Crystal, Space group, System, expt., Method, Remark, Result
IrBiS, P213, "Pb substituting for Bi, 1 in 16", -, WC, -, calculated widest gap near the Fermi level 0.710 eV; calculated gap between filled and empty levels 0.000 eV
CaAgAsO4, Cmcm, -, -, RS-DDH, -, calculated widest gap near the Fermi level 4.232 eV; calculated gap between filled and empty levels 4.232 eV
In2Ga5P6As, "P1, No. 1", -, -, DD-RSH-CAM, -, calculated widest gap near the Fermi level 1.936 eV; calculated gap between filled and empty levels 1.936 eV
InVO4-V, -, "Cu replacing vanadium, 1 out of 4", -, r2SCAN+rVV10, -, calculated widest gap near the Fermi level 1.264 eV; calculated gap between filled and empty levels 0.473 eV
ordered In0.5Al0.5I2, "P21/m, No. 11", -, -, HSE, -, calculated widest gap near the Fermi level 3.478 eV; calculated gap between filled and empty levels 3.478 eV
Ca7CuPt2O12, "C2, No. 5", "Bi replacing Pt, 1 out of 4", -, r2SCAN+D3(BJ)-ATM, -, calculated widest gap near the Fermi level 0.858 eV; calculated gap between filled and empty levels 0.743 eV
Sb2SeTe2, "P-1, No. 2", "neutral antisite Se on the Te sublattice (site 3 of 3), 30-atom host supercell", "undoped Sb2SeTe2 (alloy, R-3m): band gap = 0.38 eV (4.2 K, infrared transmission)", r2SCAN+D3(BJ), -, calculated widest gap near the Fermi level 0.335 eV; calculated gap between filled and empty levels 0.335 eV
Cu2HgBr3I, Cm, -, -, HSE, -, calculated widest gap near the Fermi level 1.599 eV; calculated gap between filled and empty levels 1.599 eV
Rb4MoS4, P-43m, -, -, HSEsol, doubtful, calculated widest gap near the Fermi level 1.529 eV
Cd3B2O6, "P-1, No. 2", "neutral Cd interstitial, 44-atom host supercell", -, DD-r2SCANH, -, calculated widest gap near the Fermi level 2.990 eV; calculated gap between filled and empty levels 2.990 eV
Rb2TeO4, "I4/mmm, No. 139", -, -, HSE, -, calculated widest gap near the Fermi level 2.910 eV; calculated gap between filled and empty levels 2.910 eV
ScZnGaO4, R3m, "N substituting for O (next to 3 Sc and 1 Zn), 1 in 16", -, B3LYP, -, calculated widest gap near the Fermi level 2.600 eV; calculated gap between filled and empty levels 0.000 eV; net spin moment of the cell 1 μB; largest spin moment on one atom 0.559 μB
AgCu2PS4, "Pmn21, No. 31", "Sb replacing P, 1 out of 4", -, AM05+U, -, calculated widest gap near the Fermi level 0.925 eV; calculated gap between filled and empty levels 0.925 eV
Al3B3N5P, "Cm, No. 8", "neutral antisite Al on the B sublattice (next to 3 N), 36-atom host supercell", -, r2SCAN+D4, "doubtful: the cells may differ in a second way, such as a distortion that only some of them made, so their differences needn't come from the stated change", calculated widest gap near the Fermi level 1.783 eV; calculated gap between filled and empty levels 1.783 eV
RbZn4P3, "R-3m, No. 166", "Sb replacing P (4-fold site), 1 out of 12", -, r²SCAN, -, calculated widest gap near the Fermi level 0.436 eV; calculated gap between filled and empty levels 0.436 eV
Hf2Sn2S7Se, "P3m1, No. 156", -, -, HSE06+D3(BJ), -, calculated widest gap near the Fermi level 1.513 eV; calculated gap between filled and empty levels 1.513 eV
SrBiNO5, "P1, No. 1", -, -, HSE, -, calculated widest gap near the Fermi level 3.491 eV; calculated gap between filled and empty levels 3.491 eV
eulytite-type Bi4Ge3O12, -, -, "band gap = 4.1 eV (eulytite, 298 K, approximate value)", HSEsol, -, calculated widest gap near the Fermi level 4.877 eV; calculated gap between filled and empty levels 4.877 eV
Sc2TaNbO8, C2, "N substituting for O (site 4 of 4), 1 in 32", -, MS-B86bl, doubtful, calculated widest gap near the Fermi level 1.759 eV
ordered Cd0.875Hg0.125Se, "P3m1, No. 156", -, -, HSE, -, calculated widest gap near the Fermi level 1.099 eV; calculated gap between filled and empty levels 1.099 eV
Sr3SiO, "Pnma, No. 62", "P replacing O, 1 out of 8", "Sr3SiO (Pnma): optical gap = 0.84 eV (from a Tauc plot for a direct gap, at room temperature, by diffuse reflectance, on a pressed powder)", HSE, -, calculated widest gap near the Fermi level 0.916 eV; calculated gap between filled and empty levels 0.000 eV
Ge3Si11, "Cm, No. 8", -, -, HSE, -, calculated widest gap near the Fermi level 1.131 eV; calculated gap between filled and empty levels 1.131 eV
MgIn2Se4, Fd-3m, -, -, CAM-B3LYP, -, calculated widest gap near the Fermi level 4.268 eV; calculated gap between filled and empty levels 4.268 eV
In2Sb2S3Te3, "R3m, No. 160", -, -, HSE06+D3(BJ), -, calculated widest gap near the Fermi level 0.708 eV; calculated gap between filled and empty levels 0.708 eV